Calculated properties

Within DFT (PBE), barium strontium indium phosphide (BaSrIn₄P₄) [P3̄m1] is found to have a calculated band gap Eg of 0.08 eV. ErGa₃ intermetallic [Pm3̄m] was studied in PBEsol, quasi-harmonic to first order, where its direction-averaged linear CTE at 300 K from PBEsol equals 17.8 ppm/°C, its mean linear CTE (300–1000 K, PBEsol) equals 18.3 ppm/°C, its GGA-PBEsol mean Grüneisen coefficient at 300 K equals 1.83 and its αV BT (300 K, PBEsol) equals 4.07 MPa/K. Within DFT (r2SCAN), Pb3O4 [Pbam] is found to have a D_calc of 9.55 g/cm³, a decomposition energy ΔEd (compound minus competing phases) of 35 meV/atom and a crystal binding energy relative to isolated atoms of 3.96 eV/atom. When Pb3O4 (minium, P42/mbc) is measured, the density is 9100 kg/m³. When Pb3O4 (tetragonal, P42/mbc) is measured, the cohesive energy is 3.3927 eV per atom (0 K). PtSO4 [P42/m] was studied in DFT (r2SCAN), where its formation energy equals -0.98 eV/atom. Within r2SCAN+D4, HAsO₂ (metaarsenous acid) [Pca2₁] is found to have a formation energy of -1.16 eV/atom. Li₂ThCd intermetallic [Fm3̄m] was studied in DFT (r2SCAN), where its D_calc equals 6.96 g/cm³, its crystal binding energy relative to isolated atoms equals 2.49 eV/atom and its D(EF) equals 0.256 per eV per atom. Within r2SCAN, with faces that a learned potential relaxed and DFT didn't, LuRh6Ge4 [P-6m2] is found to have a formation energy of a 5 nm nanoparticle from MLIP-relaxed slabs (no DFT relaxation) of -0.498 eV/atom. Within DFT (r2SCAN), calcium nickel rhodium nitride (Ca₂NiRhN₂) [Pmmm] is found to have a phonon-limited resistivity at 300 K along the most conductive direction (r2SCAN) of 3.60 μΩ·cm, a ρ_max/ρ_min over crystal directions in r2SCAN of 25.26, a Ziman resistivity ρe-ph at T = 77 K (r²SCAN) of 0.95 μΩ·cm, a temperature coefficient of the phonon-limited resistivity at 300 K of 0.41 % per K, a r2SCAN Drude scattering time τ at 300 K of 29.4 fs and a ħω_p (r²SCAN) of 4.99 eV. Within DFT (r2SCAN), Na2BiInS4 [P2/c] is found to have a magnetization M of 0.00 μB per atom. Within DFT (r2SCAN), ZnSc2Se4 [Pnma] is found to have an εs of 18.6. strontium calcium hydride (SrCa₂H₆) [P3̄m1] was studied in r2SCAN+rVV10, where its volume per atom equals 14.2 Å³/atom. ScRa₂SbO₆ [Fm3̄m] was studied in G0W0 from r2SCAN (with r2SCAN's spin-orbit coupling added), where its calculated lowest direct energy gap at the G0W0 level including spin–orbit interaction equals 5.59 eV and its smallest vertical gap minus band gap by single-shot GW including spin-orbit effects equals 0.00 eV. samarium gold antimonide (SmAuSb₂) [P4/nmm] (element: Au) was studied in r2SCAN, with a core hole, where its site-averaged gold 4f7/2 XPS binding energy calculated with a core hole equals 84.50 eV and its ΔEB of Au 4f7/2 (max − min over sites) equals 0.00 eV. LiSbP2Se6 [P21] was studied in r2SCAN+rVV10, where its D_calc equals 4.52 g/cm³, its decomposition energy ΔEd (compound minus competing phases) equals 17 meV/atom and its crystal binding energy relative to isolated atoms equals 3.14 eV/atom. Zr₃Ni intermetallic [Cmcm] was studied in DFT (PBEsol), where its electron-phonon resistivity at 300 K along the direction of highest conductivity equals 61.40 μΩ·cm, its resistivity anisotropy ρ_max/ρ_min equals 1.82, its phonon contribution to the electrical resistivity at 77 K (Ziman formula) equals 14.61 μΩ·cm, its temperature coefficient of the phonon-limited resistivity at 300 K equals 0.36 % per K, its Drude relaxation time at 300 K equals 7.0 fs and its Drude plasma frequency ωp from PBEsol equals 2.88 eV. Within hybrid DFT (HSE06), AlS (aluminum monosulfide) [R3m] is found to have a calculated band gap Eg of 2.21 eV. Within r2SCAN+rVV10, monoclinic gallium(III) selenide is found to have a volume per atom of 24.6 Å³/atom. Measurements on Ga2Se3 (Cc) find a volume of 24.56 Å³/atom (diffraction). Within DFT (r2SCAN), CaF2-type platinum dialuminide is found to have a phonon-limited resistivity at 300 K along the most conductive direction (r2SCAN) of 6.92 μΩ·cm, a ρ_max/ρ_min over crystal directions in r2SCAN of 1, a Ziman resistivity ρe-ph at T = 77 K (r²SCAN) of 1.00 μΩ·cm, a r2SCAN phonon-limited TCR at 300 K of 0.38 % per K, a r2SCAN Drude scattering time τ at 300 K of 10.6 fs and a ħω_p (r²SCAN) of 8.17 eV. Within r2SCAN+rVV10, RbKAu2I4 [I222] is found to have a formation energy of -0.85 eV/atom. Within r2SCAN+rVV10, averaged at 300 K, lithium copper nitride (Li₈CuN₃) [P6/mmm] is found to have an average effective mass of holes of 1.17 mₑ. Within r2SCAN+rVV10, CdNdOBr₃ [R3̄m] (temperature: 300) is found to have an isotopically pure average lattice thermal conductivity at 300 K (r2SCAN, BTE) of 3.65 W m⁻¹ K⁻¹, a four-phonon scattering rate of heat-carrying phonons normalized to their total rate at 300 K (Boltzmann equation, r2SCAN functional) of 10 % and a mean free path above which phonons carry half of the heat at 300 K (Boltzmann transport, r²SCAN) of 31.6 nm. Within r2SCAN+rVV10, lithium gallium germanide (LiGaGe) [P6₃mc] is found to have a formation energy of -0.32 eV/atom. Within hybrid DFT (HSE06), IrPSe [Pmn21] is found to have a calculated Eg^dir of 2.62 eV. Within DFT (r2SCAN), ZnMg₂TeO₆ [Ibca] is found to have a D_calc of 5.12 g/cm³ and a crystal binding energy relative to isolated atoms of 4.44 eV/atom. AgAl intermetallic [P2₁3] was studied in DFT (r2SCAN), where its D_calc equals 6.75 g/cm³, its crystal binding energy relative to isolated atoms equals 3.21 eV/atom and its D(EF) equals 0.173 per eV per atom. Within hybrid DFT (HSE06), CaZrO₃ (calcium zirconate) [R3c] is found to have a calculated Eg^dir of 6.18 eV. lithium titanium oxide (Li₃Ti₂O₅) [C2/m] (wavelength: 633, thickness: 200) was studied in PBEsol, for the best-conducting or the mean polarisation, where its lowest plasmon energy for the most conductive or the average polarisation equals 1.89 eV. Within HSE06+D3, HgI [R3m] is found to have a formation energy of -0.27 eV/atom. Experiment gives Hg2I2 (I4/mmm) a formation enthalpy of -121.3 kJ/mol (298 K). lithium cobalt rhodium oxide (Li₂CoRhO₄) [R3̄m] (no spin) was studied in r2SCAN+rVV10, where its volume per atom equals 8.6 Å³/atom. sodium mercury sulfide (Na₂HgS₂) [Pnnm] was studied in hybrid DFT (HSE06), where its calculated band gap Eg equals 2.84 eV. Within DFT (r2SCAN), K2S2O7 [C2/m] is found to have a magnetization M of 0.00 μB per atom. stibiocolumbite (NbSbO₄) was studied in hybrid DFT (HSE06), where its calculated band gap Eg equals 3.66 eV. In experiments on it, the band gap is 3.1 eV (powder).